Formula & Symmetry & System & Method & Remark & Highest phonon wavenumber at q = 0 (without LO–TO splitting) [cm⁻¹] & experimental value \\
\hline
BaCu₂ & P6/mmm & - & HSE06 & without LO-TO splitting & 133 & - \\
LiMgTeI & R3m & - & LDA & without LO-TO splitting & 358 & - \\
NO₃Sc₄ & Pm3̄m & - & HSE06 & without LO-TO splitting & 506 & - \\
LaYO2Te & I4mm & - & PET-OMat-S (machine-learned potential) & without LO-TO splitting & 449 & - \\
CdCu₂SSe₃Sn & Cm & - & MACE-MPA-0 (machine-learned potential) & without LO-TO splitting & 283 & - \\
H₆IrK₂Na & Fm3̄m & -0.8% biaxial strain parallel to (110) & r2SCAN & without LO-TO splitting & 2049 & - \\
copper(I) gallium oxide & I4̄2d & - & PET-OMat-S (machine-learned potential) & without LO-TO splitting & 619 & CuGaO2 (rhombohedral delafossite, R-3m): highest zone-centre phonon = 729 cm⁻¹ (Raman spectroscopy) \\
Ag₄Ba₃S₆Sr & Cm & - & r2SCAN & without LO-TO splitting & 266 & - \\
InAl4P5 & I-4 & - & r2SCAN & without LO-TO splitting & 440 & - \\
AuPt2Zn & I-4m2 & -3% biaxial strain in the (001) plane, other dimensions held & PBEsol & without LO-TO splitting & 210 & - \\
SOCl2 & P21/m & at 4 GPa & MACE-MPA-0+D3(BJ) (machine-learned potential) & without LO-TO splitting & 1200 & - \\
chalcopyrite MgSiAs2 & I-42d & - & r2SCAN & without LO-TO splitting & 392 & - \\
La₂O₆PbSr & R3̄ & - & PBEsol & without LO-TO splitting & 544 & - \\
HfN₂RuTi₂ & Pm & - & PBEsol & without LO-TO splitting & 594 & - \\
Ag₂SSnTe₂ & P3m1 & - & HSE06 & without LO-TO splitting & 216 & - \\
Hg₃MgS₂Te₂ & R3m & +2% biaxial strain parallel to (0001) & MACE-MPA-0 (machine-learned potential) & without LO-TO splitting & 257 & - \\
C₂SbSnZr₄ & P6̄m2 & - & MACE-MPA-0 (machine-learned potential) & without LO-TO splitting & 460 & - \\
B₅N₄Sb & I4̄ & - & r2SCAN & without LO-TO splitting & 1007 & - \\
LiGaSe2 & I-42d & - & PET-MAD-S 1.6 (machine-learned potential) & without LO-TO splitting & 339 & - \\
krypton & Pm3̄n & 1.5 GPa & rVV10 & without LO-TO splitting & 134 & - \\
CsLuS₂ & P6₃/mmc & - & PBEsol & without LO-TO splitting & 284 & - \\
CNTiV & R3m & 5 GPa & PBEsol & without LO-TO splitting & 730 & - \\
rhombohedral dibismuth tritelluride & R3̄m & - & PET-OMat-S+D3(BJ) (machine-learned potential) & without LO-TO splitting & 145 & highest zone-centre phonon = 133 cm⁻¹ (rhombohedral, 300 K, Raman) \\
zinc tungsten oxide & I4₁/a & - & PBEsol & without LO-TO splitting & 872 & ZnWO4 (wolframite, P2/c): highest zone-centre phonon = 906.9 cm⁻¹ (highest Raman-active mode (Ag); infrared modes not listed, Raman spectroscopy) \\
IrMgRhZr & F4̄3m & cell parameters taken from MgTiIrRh & PBEsol & without LO-TO splitting & 357 & - \\
carbonyl sulphide & R3m & - & r2SCAN+D3(BJ) & without LO-TO splitting & 2055 & COS (R3m): highest zone-centre phonon = 2004 cm⁻¹ (film, 65 K, infrared transmission at normal incidence) \\
LaCdSi2 & P-3m1 & - & r2SCAN & without LO-TO splitting & 284 & - \\
CdMgSeTe & I2₁2₁2₁ & - & r2SCAN & without LO-TO splitting & 273 & - \\
Cu₈F₆S & R3̄ & - & PBEsol & without LO-TO splitting & 430 & - \\
AuPS2 & Pm & +2% biaxial strain in the (100) plane, other dimensions held & PET-MAD-S 1.6+D3(BJ) (machine-learned potential) & without LO-TO splitting & 552 & - \\
chalcopyrite zinc tin diarsenide & - & +1% biaxial strain parallel to (001) & HSE06 & without LO-TO splitting & 232 & - \\
ZrTe & P4/nmm & -2.4% biaxial strain in the (001) plane & optB88-vdW & without LO-TO splitting & 203 & - \\